Computed values

TiCaP2O6 (P21, no. 4) by r2SCAN+U => volume 12.9 Å³ per atom
Sr3As2 (Cmcm, no. 63), without spin polarization by r²SCAN => volume 34.1 Å³ per atom
Be3N2 (R-3c, no. 167) by r²SCAN => volume 6.6 Å³ per atom [experimental value: Be3N2 (Ia-3): volume 6.75 Å³/atom (diffraction)]
AlV5Ti2 (P4/mmm, no. 123) by PBEsol => volume 14.2 Å³ per atom